{"compound": "CdZn4Se2Te3", "space_group": "R3m", "method": "HSE06", "min. optical phonon freq. at Γ (imag. as negative) [1/cm]": 27.43}
{"compound": "Ti3N4", "space_group": "Pnma", "method": "PBEsol", "remark": "doubtful: two programs disagree under PBEsol", "heat of formation [eV/atom]": -1.49}
{"compound": "V2Ni", "space_group": "Fmmm, no. 69", "system": "-1% biaxial strain in the (010) plane", "method": "MEAM (force field)", "remark": "doubtful: it relaxed to a cell whose proportions differ from the given one's by over 8%", "min. optical phonon freq. at Γ (imag. as negative) [1/cm]": 116.0}
{"compound": "CsZn4BiAs2", "space_group": "P4/mmm, no. 123", "system": "-2% uniaxial strain along [001]", "method": "HSE06", "min. optical phonon freq. at Γ (imag. as negative) [1/cm]": -46.90}
{"compound": "LiMgBi", "space_group": "R-3m, no. 166", "method": "PET-OMat-S (machine-learned potential)", "heat of formation [eV/atom]": -0.39}
{"compound": "Ta8Pd", "space_group": "I4/mmm, no. 139", "system": "at 3 GPa", "method": "r²SCAN", "cell volume per atom [Å^3/atom]": 17.4}
{"compound": "SrAs2O6", "space_group": "C2/m, no. 12", "method": "r²SCAN", "average nearest-neighbor distance at the 5-coordinate As site [Å]": 1.838}
{"compound": "YSi2", "space_group": "P6/mmm, no. 191", "system": "+0.8% uniaxial strain along [0001]", "method": "PBEsol", "min. optical phonon freq. at Γ (imag. as negative) [1/cm]": 132.9}
{"compound": "Li2ZnSnTe4", "space_group": "I-42m, no. 121", "method": "PBEsol", "harmonic average of the effective mass of holes over crystal directions [m₀]": 0.262, "G_VRH [GPa]": 10.93, "E_VRH [GPa]": 29.18, "elastic constant C11 [GPa]": 42.03, "elastic constant C12 [GPa]": 29.34}
{"compound": "chalcopyrite CuGaSe2", "system": "+1% biaxial strain in the (100) plane", "method": "PET-OMat-S (machine-learned potential)", "remark": "without LO-TO splitting", "ω_max(Γ) [1/cm]": 227, "measured": "unstrained CuGaSe2 (I-42d): highest zone-centre phonon = 257 cm⁻¹ (polarised infrared reflectivity)"}
{"compound": "PtAg3", "space_group": "Pm-3m, no. 221", "system": "+3% uniaxial strain along [111], other dimensions held", "method": "r2SCAN+SOC", "density of states within about 0.2 eV of the Fermi energy [states/eV per atom]": 0.298, "average Fermi velocity [10⁵ m/s]": 9.016, "energy relative to the unstrained structure [meV/atom]": 9.090, "uniaxial tensile stress (negative in compression) [GPa]": 5.594}
{"compound": "Hg4SSe2Te", "space_group": "P-4m2, no. 115", "method": "PET-MAD-S 1.6 (machine-learned potential)", "elastic constant C44 [GPa]": 20.37, "VRH Poisson's ratio": 0.364, "aggregate compressional wave velocity V_P [km s⁻¹]": 2.866, "S-wave velocity of the polycrystalline material [km s⁻¹]": 1.325, "elastic-constant Debye temperature T_D [K]": 142.7}